Calculated properties

When RuB2 in Pmmn is calculated with r2SCAN+D3(BJ)-ATM, the calculated E_gap is 0.00 eV. Experiment gives it a band gap of 0 eV (orthorhombic layered, puckered boron honeycomb, metallic, no gap).

We ran r2SCAN+SOC on a neutral Ag_Cu center in AgCuIn4 in I422 (pure-element reservoirs, 24-atom supercell) (remark: doubtful: it includes the strain energy of another functional's geometry) and found that its E_form is -0.17 eV.

When a neutral V_Ge center (next to 1 Ge and 3 Si) in Si3Ge5 in P-42m (-1% biaxial (001) strain, 32-atom supercell, Si-rich conditions) is calculated with DFT (PBE), the E_form is 3.10 eV.

When SbNbS4 in P-6m2 is calculated with PBE+D3(BJ) (remark: doubtful), the average DOS within approximately ±0.4 eV of the Fermi level is 0.565 states/eV per atom.

When a Tl_Cd center (site 2 of 2) in Cd2InVAs4 in I-4 (1 of 8 replaced) is calculated with DFT (PBE) (remark: doubtful: the moment doesn't fit the electron count, so bands are partly filled on this k-mesh), the total spin magnetic moment of the cell is 0.704 μ_B and the maximum atom-resolved spin moment is 0.238 μ_B.

We ran SevenNet-0 (machine-learned potential) on Hf3ZrO8 in P1 and found that its polycrystalline shear wave velocity is 3.133 km s⁻¹ and its Θ_D (elastic) is 456.8 K.

We ran DFT (PBEsol) on GeSiN2O in Cm and found that its static k value is 6.9.

When the (0001) surface of 4H-Ag in P63/mmc (11.7 Å film) is calculated with PBE+D4 (remark: doubtful: the k-mesh, or the interpolation on it, may be too coarse), the average DOS within approximately ±0.2 eV of the Fermi level is 0.281 states/eV per atom.

When the (010) face of OsPtO4 in Cmmm (9.7 Å slab) is calculated with MACE-MPA-0 (machine-learned potential), the specific surface energy is 0.75 J/m².

We ran DFT (PBEsol) on Ti6CN5 in P2/m and found that its cell parameter a is 5.171 angstrom, its unit-cell parameter b is 2.981 angstrom and its cell parameter along the c axis is 7.307 angstrom.

When alpha-Al2O3 is calculated with DFT (PBE), the mean clamped-ion dielectric constant is 3.261, the directionally averaged long-wavelength refractive index is 1.806 and the birefringence (n_e − n_o) is -0.008. In the lab, Al2O3 (R-3c) shows an electronic permittivity of 3.071 (sapphire, single crystal, extrapolated from visible refractive index, refractive index dispersion), a refractive index of 1.76 (corundum, average value) and a size of the birefringence of 0.008 (sapphire, single crystal, at 1053 nm).

We ran DFT (PBEsol) on a neutral Ti interstitial in TiSnTaS6 in P3m1 (36-atom cell) and found that its average DOS within approximately ±0.4 eV of the Fermi level is 0.444 states/eV per atom.

When Sc4Ir7Si6 in Im-3m is calculated with r2SCAN meta-GGA, the average DOS within approximately ±0.4 eV of the Fermi level is 0.393 states/eV per atom.

When the (10-10) surface of InAlS3 in R-3 (3.7 Å film) is calculated with DFT-LDA, the ionization potential is 6.53 eV.

We ran RPBE on the (111) face of TeS3 in Im-3m (9.6 Å slab) and found that its ionization potential is 5.49 eV.

We ran SevenNet-0 (machine-learned potential) on the (110) face of MnFeB8 in P2/m (10.0 Å slab) and found that its specific surface energy is 1.65 J/m².

When a neutral V_As center (site 2 of 3) in Al2PAs in P3m1 (48-atom supercell) is calculated with DFT-LDA (remark: doubtful: the moment doesn't fit the electron count, so bands are partly filled on this k-mesh), the total spin magnetic moment of the cell is 0.556 μ_B and the maximum atom-resolved spin moment is 0.034 μ_B.

When a N_O center (next to 2 Ir and 1 Ru) in RuIrO4 in Cmmm (-1.5% (100) epitaxial strain ({110} in tetragonal indexing), dopant fraction 1/16) is calculated with LAK, the average DOS within approximately ±0.4 eV of the Fermi level is 0.437 states/eV per atom.

When the (110) face of anatase TiO2 in I41/amd (4.0 Å slab) is calculated with DFT (PBEsol), the ionization potential is 6.02 eV. Experiment gives TiO2 (anatase, I41/amd) an ionisation energy of 7.3 eV (valence band maximum relative to vacuum).

We ran DFT (PBEsol) on a (0001) film of RuIr (about 9 Å thick ({0001} on the underlying hexagonal axes), with Rh for the outermost Ir) and found that its work function Φ is 5.24 eV.

We ran HSE06 hybrid DFT on Ba2SrTi3O9 in Pm and found that its calculated widest band gap in the vicinity of the Fermi level is 3.640 eV and its calculated electronic gap between occupied and empty levels is 3.640 eV.

We ran DFT (PBEsol) on CoNiCu in Imm2 and found that its magnetic moment is 0.77 Bohr magnetons per atom.

We ran LDA (VWN) on the (100) face of Al2Cu in C2/m (13.4 Å slab) and found that its average DOS within approximately ±0.2 eV of the Fermi level is 0.366 states/eV per atom.

We ran DFT (PBEsol) on a B_C center (next to 1 Nb, 3 Ta and 2 Ti) in TiTa2NbC4 in P2/m (25% B doping) and found that its average DOS within approximately ±0.4 eV of the Fermi level is 0.311 states/eV per atom.

We ran rev-vdW-DF2 on V substituting for Mn in MnPS3 in C2/m (1 in 6) and found that its cell parameter a is 5.959 angstrom, its unit-cell parameter b is 10.34 angstrom, its cell parameter along the c axis is 6.689 angstrom, its avg. dopant–NN distance (6 neighbors) is 2.498 angstrom and its per-atom volume change ΔV/V_0 is -1.265 %.

We ran DFT (PBEsol) on a P_C center (site 6 of 6) in MoSi5C6 in Cm (1 of 18 replaced) and found that its substitution energy E_sub is -0.52 eV.

When the (100) face of Li3GaAl2O6 in C2/m (13.0 Å slab) is calculated with DFT-LDA, the calculated E_gap is 2.43 eV.

When a neutral Zn vacancy in Mg3ZnO4 in Cmmm (32-atom cell) is calculated with DFT-LDA, the total spin magnetic moment of the cell is 1.99 μ_B and the maximum atom-resolved spin moment is 0.184 μ_B.

When a sheet of HfTe2 in P-3m1 (1-layer slab) is calculated with DFT-LDA, the average DOS within approximately ±0.2 eV of the Fermi level is 0.299 states/eV per atom.

When a neutral V_Ti center in HfTiSe4 in P-3m1 (24-atom supercell) is calculated with PBE+D3(BJ), the mean radial displacement of the defect's first coordination shell (positive outward) is -0.017 angstrom and the displacement d_max of the most displaced host atom is 0.087 angstrom.

When the (010) face of SnGe2SeTe2 in Cm (6.3 Å slab) is calculated with DFT (PBEsol), the ionization potential is 4.67 eV.

We ran r2SCAN meta-GGA on S substituting for C (next to 1 Hf, 2 Nb and 3 Ta) in Hf2Ta2NbC5 in C2/m (1 in 15) and found that its cell parameter a is 10.75 angstrom, its unit-cell parameter b is 3.232 angstrom, its cell parameter along the c axis is 7.930 angstrom, its avg. dopant–NN distance (6 neighbors) is 2.480 angstrom and its per-atom volume change ΔV/V_0 is 2.959 %.